Calculated properties

crystal; space group; case; experimental value; theory; remark; result
tetragonal magnesium thioaluminate; I-4; -; -; HSE06; -; net magnetization 0.00 μB/atom
monoclinic CaFe2O2Se2; P21/c; transition: Néel; -; r2SCAN linear response, Monte Carlo; -; AFM transition temperature T_N from linear-response Jij 773 K
tetragonal RbK5O3; P4/nmm; -; -; PBEsol; -; net magnetization 0.00 μB/atom
tetragonal BiSnO2Cl; I4mm; -; -; r2SCAN+rVV10; -; net magnetization 0.00 μB/atom
Ti3NbAl2; I4/mmm; (112) surface; -; r2SCAN; -; work function 3.87 eV
(001) monoclinic Bi2OCl2F2 surface; C2/m; -; -; r2SCAN+rVV10; -; ionization potential (IP) 7.46 eV
Cs2Mn2O5; I213; -; -; r2SCAN+U; -; "maximum magnetic moment on an individual atom 2.46 μB; μ_0M_s 0.38 T; modulus of the electron spin polarization P(EF) 100 %; ferromagnetic stabilization energy relative to the lowest competing magnetic order 66 meV per magnetic atom"
monoclinic lithium metaniobate; P21/m; -; LiNbO3 (trigonal 3m, R3c): density 4.64 g/cm³ (single crystal); r2SCAN+rVV10; -; "density 4.27 g cm⁻³; cohesive energy (E_coh) 6.18 eV per atom"
orthorhombic ferrous telluride; Cmme; -; -; r2SCAN+rVV10; -; formation energy per atom -0.10 eV per atom
hexagonal Li2SrRh3; P6/mmm; -; -; r2SCAN; -; calculated E_gap 0.00 eV
hexagonal YbCuGe; P63/mmc; -; -; the Hubbard-I limit (on PBEsol, with multiplets scaled to measurement); -; "valence of the f ion in the Hubbard-I limit 3; energy to transfer an electron from the valence band to the f shell (Hubbard-I) 0.5 eV"
hexagonal CaHg2F6; P-62m; -; -; r2SCAN+rVV10; -; "density 8.30 g cm⁻³; signed distance to the hull of all other phases (positive above) -11 meV/atom; cohesive energy (E_coh) 3.55 eV per atom"
BaAu2P4; C222; -; BaAu2P4 (Fddd): volume 22.54 Å³/atom (293 K, diffraction); r2SCAN; -; V/N 25.2 Å³/atom
tetragonal TiVN2; I41/amd; -; -; r2SCAN; -; calculated E_gap 0.00 eV
orthorhombic CaRe2O6; Pmc21; -; -; r2SCAN; the magnetic order is undecided; net magnetization 0.00 μB/atom
AgCu(CN)2; R-3m; -; -; HSE06; -; calculated direct gap Eg^dir 4.23 eV
tetragonal MnTiO2F2; I41md; -; -; a study of an altermagnet's splitting in HSE06 (with r2SCAN+U's k-mesh correction); from a coarse k-mesh; average altermagnetic splitting ⟨ΔE⟩ from HSE06 0.078 eV
YAcCl6; P-6; -; -; r2SCAN+rVV10; -; net magnetization 0.00 μB/atom
HoAgSe2; R-3m; -; -; r2SCAN; -; V/N 30.0 Å³/atom
CrFeAlB2; Cmcm; -; -; r2SCAN; the magnetic order is undecided; "maximum magnetic moment on an individual atom 1.72 μB; μ_0M_s 0.25 T; modulus of the electron spin polarization P(EF) 61 %"
cubic ErTh3As4; Pm-3m; -; -; r2SCAN; 4f levels left out; calculated E_gap 0.00 eV
trigonal CaTh2I6; P-3m1; -; -; r2SCAN+rVV10; -; formation energy per atom -1.41 eV per atom
calcite-type scandium orthoborate; -; -; volume 9.93 Å³/atom (diffraction); PBEsol, at 300 K with vibrations; -; PBEsol volume at 300 K including vibrational effects 10.03 Å³/atom
orthorhombic Fe2ZnGaAl4; Pnnm; -; -; r2SCAN; the magnetic order is undecided; net magnetization 0.00 μB/atom